Calculated properties

DFT-HSE06 gives In2AlGaS6 (P1) a calculated VBM–CBM gap of 2.77 eV. DFT-HSE06 predicts that ilmenite-type NaNbO3 (R-3) has a calculated VBM–CBM gap of 5.75 eV. In experiments on NaNbO3 (Pbcm), the band gap is 3.4 eV (approximate typical value). DD-PBE0 gives m-HfO2 a calculated VBM–CBM gap of 5.98 eV. When it is measured, the band gap is 5.8 eV (monoclinic). DFT-PBEsol gives Nb4SiGeC2 (P-6m2) a calculated VBM–CBM gap of 0.00 eV. DD-RSH-CAM predicts that Ge3O4 (P2_1/c) has a calculated VBM–CBM gap of 3.77 eV. DFT-HSE06 predicts that intermetallic PtCu2Al (F-43m) has a calculated VBM–CBM gap of 0.00 eV. DFT-HSE06 predicts that MoRuRhPt (Pmmm) has a calculated VBM–CBM gap of 0.00 eV. GW (G₀W₀@r²SCAN) gives delafossite AgInO2 (uniaxial strain ε = +2.4% along [1-100]) a calculated VBM–CBM gap of 1.70 eV. When AgInO2 (R-3m) is measured, the optical gap is 2.1 eV (from a Tauc plot, at an unstated temperature, by diffuse reflectance, on a powder). DFT-r2SCAN predicts that Cu2ZnSnS3Se (P1) (+1% uniaxial strain along [010]) has a calculated VBM–CBM gap of 0.36 eV. PBEsol+DMFT predicts that Ti6CN5 (R32) has a calculated VBM–CBM gap of 0.00 eV. HSE06+D3 gives SiSSe (Ima2) ((010) biaxial strain, ε = +2%) a calculated VBM–CBM gap of 3.52 eV. DFT-HSE06 predicts that Mg2SiO4 (P-3m1) (+1.5% biaxial strain in the (0001) plane) has a calculated VBM–CBM gap of 6.52 eV. Experimentally, unstrained Mg2SiO4 (forsterite, Pnma) has a band gap of 8.8 eV.